compound & symmetry & system & measured & functional & average volume per atom [Å³/atom] \\
\hline
Al$_2$Ta$_3$W$_3$ & #155 & - & - & EAM (force field) & 17.6 \\
SnSi5 & I-4m2 & - & - & r2SCAN meta-GGA & 22.3 \\
AlCuIr & #156 & - & - & SevenNet-0 (machine-learned potential) & 13.5 \\
α-Sn & Fd-3m & - & volume 34.19 Å³/atom (diffraction) & DFT (PBEsol) & 34.8 \\
aluminum antimonide (AlSb) & - & - & volume 28.86 Å³/atom (diffraction) & PBE+D3 & 29.7 \\
A15 V3Ir & Pm-3n & - & volume 13.70 Å³/atom (diffraction) & MACE-MPA-0 (machine-learned potential) & 13.4 \\
C$_2$TiV & #123 & - & - & PET-OMat-S (machine-learned potential) & 9.6 \\
Sc4SN3 & Pm-3m & - & - & DFT (PBEsol) & 12.7 \\
LaB6 & Pm-3m & -2.4% biaxial strain in the (001) plane & unstrained LaB6 (Pm-3m): volume 10.26 Å³/atom (diffraction) & r2SCAN meta-GGA & 9.8 \\
4H-Ag & P63/mmc & at 5 GPa & Ag (P63/mmc) at ambient pressure: volume 18.04 Å³/atom (diffraction) & MACE-MPA-0 (machine-learned potential) & 17.1 \\
Si2CSn & Fmm2 & -1% uniaxial strain along [001] & - & DFT (PBEsol) & 18.5 \\
2H-tin disulfide & #164 & -1% biaxial strain in the (0001) plane & - & r²SCAN+D3(BJ) & 22.6 \\
barium tritelluride (BaTe$_3$) & #113 & - & - & PET-OMAD-S (machine-learned potential) & 33.1 \\
L12 Au$_3$Cu & - & - & volume 15.58 Å³/atom (diffraction) & PET-MAD-S 1.6 (machine-learned potential) & 16.3 \\
CaCd$_2$P$_2$ & #164 & - & volume 22.28 Å³/atom (diffraction) & PET-OMAD-S (machine-learned potential) & 21.6 \\
L12 Ir$_3$V & - & - & volume 13.83 Å³/atom (diffraction) & PET-OMAD-S (machine-learned potential) & 13.6 \\
CuLi$_2$Sn & #216 & - & volume 15.49 Å³/atom (diffraction) & DFT-LDA & 14.5 \\
F$_3$Li$_2$Na & #71 & - & - & PET-MAD-S 1.6+D3(BJ) (machine-learned potential) & 9.3 \\
rock-salt barium telluride & #225 & -0.75% uniaxial strain along [110] & unstrained BaTe (Fm-3m): volume 42.62 Å³/atom (diffraction) & rSCAN & 44.1 \\
Ge$_2$Pd$_2$Sr & #139 & - & - & SCAN & 19.7 \\
AlB$_2$N$_2$P & #156 & - & - & PET-OMat-S (machine-learned potential) & 9.6 \\
3R-copper aluminum oxide & - & at 16 GPa & CuAlO2 (R-3m) at ambient pressure: volume 10.04 Å³/atom (diffraction) & DFT (PBEsol) & 9.2 \\
titanium aluminide (TiAl) & #164 & - & - & r2SCAN meta-GGA & 16.7 \\
zinc-blende ZnS & F-43m & - & volume 19.84 Å³/atom (diffraction) & Stillinger-Weber (force field) & 19.7 \\